Ag8Al in I4/mmm (-1.5% biaxial strain in the (110) plane) was studied in r²SCAN+SOC, where its density of states N(E) averaged over approximately E_F ± 0.2 eV equals 0.262 states/eV per atom, its elastic strain energy equals 2.746 meV/atom and its mean biaxial stress (tension positive) equals -1.610 GPa.
Within DFT-PBEsol, GaZn₃Mn₄Si₄ in #38 is found to have a K_0 of 139 GPa.
Within HSE06+D3, copper aluminum ditelluride (CuAlTe₂) in #6 (remark: doubtful) is found to have a mean atomic volume of 26.6 Å^3/atom.
Within PBE0, GeSiC₂ in #115 (+2.4% equibiaxial strain in (001), other strain components zero) is found to have a theoretical smallest valence-to-conduction band gap at the same k-point of 3.414 eV.
Within r²SCAN+D3(BJ)-ATM, ZnCdMg₂Te₄ in #25 is found to have a heat of formation of -0.78 eV/atom.
Within r²SCAN+SOC, ZnAuSr₂ in #160 is found to have a density of states N(E) averaged over approximately E_F ± 0.2 eV of 0.711 states/eV per atom and a mean Fermi velocity ⟨v_F⟩ of 4.887 10⁵ m/s.
β-TaNO in P21/c (+0.8% biaxial strain in the (010) plane) was studied in DFT-PBEsol (remark: without LO-TO splitting), where its highest optical phonon frequency at Γ equals 823 1/cm. When unstrained TaNO (P21/c) is measured, the highest zone-centre phonon is 835 cm⁻¹ (powder, Raman at ambient conditions).
Within optB88-vdW, Ga₂In₃AsSb₄ in #160 is found to have a theoretical bandgap of 0.00 eV.
Within DFT-HSE06, AlBN₂ in #26 ((001) in-plane biaxial strain of -0.5%) is found to have a theoretical bandgap of 5.56 eV.
Ta₂Hf in #191 was studied in DFT-PBEsol, where its minimum optical phonon frequency ω_min at the Γ point (imaginary modes negative) equals -81.55 1/cm.
SnInSb₂ in #65 was studied in DFT-PBEsol, where its density of states N(E) averaged over approximately E_F ± 0.2 eV equals 0.592 states/eV per atom and its mean Fermi velocity ⟨v_F⟩ equals 8.360 10⁵ m/s.
Zn₂Ni₃Mo in #123 was studied in DFT-r2SCAN, where its density of states N(E) averaged over approximately E_F ± 0.2 eV equals 0.583 states/eV per atom, its direction-averaged Drude plasma frequency equals 5.253 eV, its bare in-plane plasma frequency ω_p,ab equals 5.409 eV, its c-axis unscreened plasma energy equals 4.926 eV, its product of resistivity and electron mean free path, averaged over directions equals 10.01 10⁻¹⁶ Ω m² and its ρ_0λ within the basal plane equals 9.368 10⁻¹⁶ Ω m².
Within DFT-r2SCAN, NaKAsH in #156 is found to have a heat of formation of -0.44 eV/atom.
TlAg₂BSe₄ in #82 was studied in MACE-MPA-0 (machine-learned potential), where its heat of formation equals -0.15 eV/atom.
rock salt calcium oxide (uniaxial strain ε = +3% along [110]) was studied in HSE06+BSE, where its binding energy E_b of the lowest-energy direct exciton equals 0.472 eV, its spectral position of the lowest-energy bright exciton equals 5.040 eV and its BSE refractive index at 589 nm equals 2.014. As measured, unstrained CaO (cubic, Fm-3m) has a refractive index of 1.837 (293 K).
Within r²SCAN+D3(BJ)-ATM, HgAg₂GeSe₂Te₂ in #42 is found to have a mean atomic volume of 29.0 Å^3/atom.
Li₂CsKS₂ in #99 was studied in DFT-r2SCAN, where its m_h* (harmonic average over directions) equals 1.149 mₑ.
Within DFT-PBEsol, Cu2GaAl in C2/m is found to have a minimum optical phonon frequency ω_min at the Γ point (imaginary modes negative) of 102.8 1/cm.
wurtzite zinc oxide was studied in DFT (LDA), where its theoretical bandgap equals 1.05 eV. Experimentally, it has a band gap of 3.2 eV (300 K).
Cd6S3SeTe2 in P3m1 was studied in PET-OMAD-S (machine-learned potential), where its Hill shear modulus equals 15.14 GPa, its VRH-averaged elastic modulus E equals 41.25 GPa, its stiffness matrix element C11 equals 70.54 GPa, its stiffness matrix element C12 equals 42.03 GPa, its stiffness matrix element C13 equals 35.65 GPa and its stiffness matrix element C33 equals 82.07 GPa.
Within DFT-r2SCAN, YGaAs2 in P-4m2 is found to have a CBM effective mass of 0.16 mₑ.
Ni₂Rh₃Ti₂HfB in #38 was studied in DFT-r2SCAN, where its mean atomic volume equals 13.2 Å^3/atom.
Within PET-OMat-S (machine-learned potential), HfGe3Si2N8 in R3m is found to have a Hill shear modulus of 110.7 GPa, a VRH-averaged elastic modulus E of 285.9 GPa, a stiffness matrix element C11 of 412.3 GPa, a stiffness matrix element C12 of 152.6 GPa, a stiffness matrix element C13 of 119.2 GPa and a stiffness matrix element C33 of 448.2 GPa.
Within TASK, Cd₂MgS₂Te in #156 is found to have a CBM effective mass of 0.25 mₑ.